## Ti3Se2 in No. 139
HSE results
density of states within about 0.2 eV of the Fermi energy: 0.291 states/eV per atom

## VRuF6 in No. 148
r2SCAN+rVV10 results
magnetic moment per atom: 0.12 μ_B/atom

## chalcopyrite AgTlSe2 in No. 122
BEEF-vdW results
volume per atom: 31.4 A^3/atom
measured: AgTlSe2 (P-31m): volume 28.01 Å³/atom (diffraction)

## Ca4Cu4Sb3As in No. 107
r2SCAN+SOC results
theoretical VBM–CBM gap: 0.00 eV

## BaCu4As2 in No. 65, (100) in-plane biaxial strain of +2.4%
GGA-PBEsol results
volume per atom: 18.3 A^3/atom
measured: unstrained BaCu4As2 (R-3m): volume 18.09 Å³/atom (diffraction)

## LuHfZr2 in No. 65
optB86b-vdW results
theoretical VBM–CBM gap: 0.00 eV

## BaSe3 in No. 12
PET-OMat-S+D3(BJ) (machine-learned potential) results
volume per atom: 28.8 A^3/atom
measured: BaSe3 (P-421m): volume 28.15 Å³/atom (diffraction)

## La2AsTe in No. 123
SCAN results
remark: doubtful: it includes the strain energy of another functional's geometry
formation energy: -1.76 eV per atom

## MoN in No. 194
r²SCAN results
volume per atom: 10.0 A^3/atom
measured: MoN (P63mc): volume 10.01 Å³/atom (diffraction)

## BeCd2ZnTe4 in R3m, +3% biaxial strain in the (0001) plane
HSE results
remark: without LO-TO splitting
highest optical phonon frequency at Γ: 472 cm-1

## wurtzite GaN in No. 186
PBEsol+D3 results
theoretical VBM–CBM gap: 1.97 eV
measured: band gap 3.34 eV

## CuAuTe2 in P3m1
optB88-vdW results
volume per atom: 28.8 A^3/atom

## LaNiGa in No. 129
HISS results
theoretical VBM–CBM gap: 0.00 eV

## Ag5Cu in No. 47
r²SCAN results
remark: without LO-TO splitting
highest optical phonon frequency at Γ: 172 cm-1

## In3GaAs3Sb in No. 25
r²SCAN results
unit-cell parameter a: 4.314 Å
b lattice parameter: 8.667 Å
c-axis length: 6.097 Å
calculated density: 5.541 g/cc
mean distance to the closest neighbouring atom: 2.590 Å

## ZrTaWMo in No. 6
PBEsol+DMFT results
largest lasting magnetic moment of any d shell in the paramagnetic regime: 0.110 μ_B
highest instantaneous on-site magnetic moment of the d electrons: 1.751 μ_B
quasiparticle mass enhancement: 1.023

## Y4HfZrP6 in No. 65
GGA-PBEsol results
remark: doubtful: it relaxed to a cell whose proportions differ from the given one's by over 8%
volume per atom: 20.3 A^3/atom

## Sr2CuO3 in No. 71, (001)-plane biaxial strain: +2.4%, cell clamped out of plane
HSE results
remark: without LO-TO splitting
highest optical phonon frequency at Γ: 483 cm-1

## CuInSnTe3Se in No. 1
GGA-PBEsol results
remark: without LO-TO splitting
highest optical phonon frequency at Γ: 201 cm-1

## Sr3PbO4 in No. 107
LDA results
remark: doubtful: the cell and its end members may not have kept one structure
mixing energy relative to PbO and SrO in the P4/nmm structure: -10.05 meV/atom

## ZrS2 in No. 186, uniaxial [0001] strain of +3.6%
MS-B86bl results
theoretical VBM–CBM gap: 1.41 eV
measured: unstrained ZrS2 (P-3m1): band gap 1.7 eV

## LaYInZn in No. 216
SCAN+rVV10 results
density of states within about 0.2 eV of the Fermi energy: 0.801 states/eV per atom
average Fermi velocity: 3.180 10⁵ m/s

## Ba5P4 in No. 64, (001) in-plane biaxial strain of -1.5%
GGA-PBEsol results
elastic strain energy: 3.606 meV/atom
mean biaxial stress (tension positive): -1.255 GPa

## ZnHfN2 in No. 122
r2SCAN+D3(BJ) results
softest optical mode frequency at q = 0 (negative if unstable): 135.7 cm-1
direction-averaged optical dielectric constant: 6.279
long-wavelength refractive index n_∞ averaged over polarisation directions: 2.506
refractive index difference n_e − n_o: 0.061